Calculated properties

Within LDA, CrCoPt2 in I4/mmm (remark: not the ground state) is found to have a density of electronic states g(E) within roughly 0.2 eV on either side of the Fermi level of 1.438 states/eV per atom, a mean magnitude of the group velocity on the Fermi surface of 2.270 10⁵ m/s, a spin polarization ratio near the Fermi energy of -1.07 % and a largest local spin magnetic moment μ_spin of 1.401 μB.

Pb substituting for Al in Zr2ZnAl in I4/mmm (1 in 8) was studied in PBEsol, where its density of electronic states g(E) within roughly 0.4 eV on either side of the Fermi level equals 0.730 states/eV per atom.

A neutral Y monovacancy (VY) in Mg8YZn4 in C2/m (supercell size: 52 atoms) was studied in HSE06, where its density of electronic states g(E) within roughly 0.4 eV on either side of the Fermi level equals 0.305 states/eV per atom.

A Cd substitutional on Zn (CdZn) in SrCaZnPAs in Cmc21 (1 in every 6 substituted) was studied in HSE06 (remark: doubtful: it includes the strain energy of another functional's geometry), where its substitution energy E_sub equals 0.3 eV.

Within r2SCAN, a neutral Sb monovacancy (VSb) (next to 2 Ga and 2 In) in ordered In0.5Ga0.25Al0.25Sb in P-4m2 (supercell size: 32 atoms) is found to have a calculated energy of the lowest unoccupied state relative to the highest occupied state of 0.000 eV.

The (0 1 0) facet of NiAgIn2 in Imm2 (10.8 Å slab) was studied in PBEsol (remark: doubtful: the cell's symmetry or starting geometry may have kept it from a lower structure), where its work function Φ equals 4.3 eV.

A Mn substitutional on Cr (MnCr) in CrAl5 in C2/c (1 in every 6 substituted) was studied in LDA, where its density of electronic states g(E) within roughly 0.4 eV on either side of the Fermi level equals 0.393 states/eV per atom, its cell spin magnetic moment equals 0.000 μB and its largest local spin magnetic moment μ_spin equals 0.000 μB.

Cr7Ge in Im-3m (far pair) was studied in MACE-MPA-0 (machine-learned potential), where its energy of the pair relative to the two isolated defects equals 0.623 eV.

Mn3FeB2C2 in Pm was studied in LDA (remark: doubtful: it includes the strain energy of another functional's geometry), where its enthalpy of mixing ΔH_mix from the Pm end members Mn3FeB4 and Mn3FeC4 equals 126.6 meV/atom.

A neutral Sb vacancy in HSbS2 in P-1 (32-atom cell) was studied in MS1, where its cell spin magnetic moment equals 0.999 μB and its largest local spin magnetic moment μ_spin equals 0.137 μB.

A neutral Se antisite on the S site (SeS) (site 2 of 4) in ordered Cd0.5Zn0.5S0.5Se0.5 in Pm (supercell size: 32 atoms) was studied in DSH, where its calculated widest band gap in the vicinity of the Fermi level equals 2.360 eV and its calculated energy of the lowest unoccupied state relative to the highest occupied state equals 2.360 eV. In experiments on Cd0.5Zn0.5S0.5Se0.5 (wurtzite, P63mc), the band gap is 2.45 eV (film, 300 K, optical transmission).

The (1 1 0) facet of W2Rh3Zn in P4/mmm (7.8 Å slab) was studied in PBEsol, where its surface energy equals 3.0 J/m2.